Compound & Symmetry & Case & Method & Remark & Result & experimental value \\
\hline
ZrVO4 & Pc & - & optB88-vdW+U & - & magnetic moment 0.17 μ_B/atom & - \\
Sr2CdI6 & P-31m, trigonal & pressure: 4.5 GPa & HSE06+D3 & - & calculated bandgap 3.00 eV & - \\
Zr3SeS5 & R3, rhombohedral & under biaxial strain of +0.5% in the (0001) plane & rVV10 & without LO-TO splitting & top zone-centre optical mode 301 cm⁻¹ & - \\
Rh3CuAl2 & P4/mmm, tetragonal & - & DFT-PBEsol & - & bulk elastic modulus 213 GPa & - \\
Pt5ZnSe & P4/mmm & - & DFT (r2SCAN) & - & average volume per atom 16.0 A^3/atom & - \\
ZnCd3Te4 & P3m1 & - & r²SCAN+D3(BJ)-ATM & - & average volume per atom 33.1 A^3/atom & - \\
HfTaGaC & P-3m1 & +0.5% biaxial strain in the (11-20) plane & PET-MAD-S 1.6 (machine-learned potential) & - & energy relative to the unstrained structure 0.692 meV per atom; mean in-plane stress (negative in compression) 1.547 GPa & - \\
Bi4As2Se3 & P-3m1, trigonal & - & optB86b-vdW & - & electron effective mass 0.09 mₑ & - \\
Nb2VCN2 & Cm, monoclinic & - & DFT (r2SCAN) & - & λ 0.397; mean free path le of conduction electrons at 300 K 4.070 nm & - \\
ZrNb2Si2 & P4/mbm, tetragonal & - & DFT-PBEsol & - & density of electronic states g(E) within roughly 0.2 eV on either side of the Fermi level 0.268 states/eV per atom; G_Hill 120.6 GPa; VRH-averaged elastic modulus E 296.6 GPa; C11 364.4 GPa; C12 92.23 GPa; C13 109.2 GPa & - \\
HfPtPdCu & I-4m2, tetragonal & - & optB88-vdW & without LO-TO splitting & top zone-centre optical mode 178 cm⁻¹ & - \\
hexagonal La2O3 & P-3m1, trigonal & under biaxial strain of +0.8% in the (10-10) plane & hybrid DFT (HSE06) & - & calculated bandgap 5.24 eV & unstrained La2O3 (P-3m1): band gap = 5.4 eV (single crystal, optical absorption edge) \\
Tl2BiOF5 & I4mm, tetragonal & - & hybrid DFT (HSE06) & doubtful: two programs disagree under PBEsol & calculated bandgap 3.66 eV & - \\
RbTcF6 & Fm-3m, cubic & under biaxial strain of +1% in the (110) plane & BEEF-vdW & - & energy relative to the unstrained structure 0.039 meV per atom; mean in-plane stress (negative in compression) 0.168 GPa & - \\
HfZrS2Te2 & Cm & -1% biaxial strain in the (100) plane & rVV10 & without LO-TO splitting & top zone-centre optical mode 298 cm⁻¹ & - \\
MgIn2SnAs4 & I-42m, tetragonal & - & DFT-PBEsol & - & softest optical mode frequency at q = 0 (negative if unstable) 52.97 cm⁻¹ & - \\
CaO2 & Immm, orthorhombic & under biaxial strain of -1.5% in the (100) plane & SCAN & - & average volume per atom 12.4 A^3/atom & - \\
TiIrRuSn & I-4m2 & - & SevenNet-0 (machine-learned potential) & doubtful: it relaxed to a cell whose proportions differ from the given one's by over 8% & G_Hill 4.39 GPa; VRH-averaged elastic modulus E 13.07 GPa; polycrystalline Poisson's ratio ν (Hill average) 0.489; aggregate compressional wave velocity VP 4.174 km s⁻¹; isotropic aggregate VS 0.606 km s⁻¹; θD^el 81.94 K & - \\
Ga4Sb3As & P3m1, trigonal & - & optB86b-vdW & - & density of electronic states g(E) within roughly 0.2 eV on either side of the Fermi level 0.038 states/eV per atom & - \\
quaternary Heusler MnCoNiSn & - & under biaxial strain of -0.5% in the (001) plane & hybrid DFT (HSE06) & - & calculated bandgap 0.00 eV & - \\
BaPdZnAs2 & I-4m2, tetragonal & - & SevenNet-l3i5 (machine-learned potential) & without LO-TO splitting & top zone-centre optical mode 164 cm⁻¹ & - \\
KRb3Mg4Bi4 & I4mm, tetragonal & - & PET-MAD-S 1.6 (machine-learned potential) & - & G_Hill 13.60 GPa; VRH-averaged elastic modulus E 33.37 GPa; max. Γ phonon freq. (computed cell) 255.2 cm⁻¹; energy of mixing ΔE_mix (reference states: RbMgBi and KMgBi, both in space group P4/nmm) 1.440 meV per atom; polycrystalline Poisson's ratio ν (Hill average) 0.227; aggregate compressional wave velocity VP 2.823 km s⁻¹ & - \\
InNiF6 & R-3, rhombohedral & uniaxial [0001] strain of +1.5% & hybrid DFT (HSE06) & doubtful: the run may have ended in a false, metastable or unconverged electronic or spin state & largest atomic spin magnetic moment 0.913 μB & - \\
N & Cmcm, orthorhombic & ε = +3% along [010], all other strain components zero & B1WC & - & calculated direct band gap 9.301 eV & N2 (Pa-3): optical gap = 8.5 eV (film, 6 K, VUV absorption) \\
Ga2Al2N3As & P3m1, trigonal & under biaxial strain of +3% in the (0001) plane & DFT (r2SCAN) & - & softest optical mode frequency at q = 0 (negative if unstable) 69.67 cm⁻¹ & - \\
Ga2NSb & Pmc21, orthorhombic & pressure: 6 GPa & HSEsol+SOC & - & density of electronic states g(E) within roughly 0.2 eV on either side of the Fermi level 0.116 states/eV per atom & - \\
ZrHfSn & P4/nmm, tetragonal & - & DFT (r2SCAN) & - & ab-plane electron-phonon resistivity at 300 K 31.67 μΩ-cm; ρph(300 K) along c 146.4 μΩ-cm; λ 0.497; mean free path le of conduction electrons at 300 K 3.987 nm & - \\
AlBPSb & P3m1, trigonal & - & hybrid DFT (HSE06) & - & calculated direct band gap 1.843 eV & - \\
Cs3Au2Br & P4/mmm, tetragonal & - & rMS-RPBEl & - & average volume per atom 47.1 A^3/atom & - \\
TiSn & P6/mmm, hexagonal & - & TPSS & doubtful & average volume per atom 22.3 A^3/atom & - \\
Pd2Pt2Al & C2/m, monoclinic & fixed Ni2Pt2Al cell & DFT-PBEsol & - & density of electronic states g(E) within roughly 0.2 eV on either side of the Fermi level 0.738 states/eV per atom & - \\
In2SnPb & I-4m2, tetragonal & uniaxial [010] strain of +1% & SOGGA & doubtful & average Fermi velocity 9.847 10⁵ m/s & - \\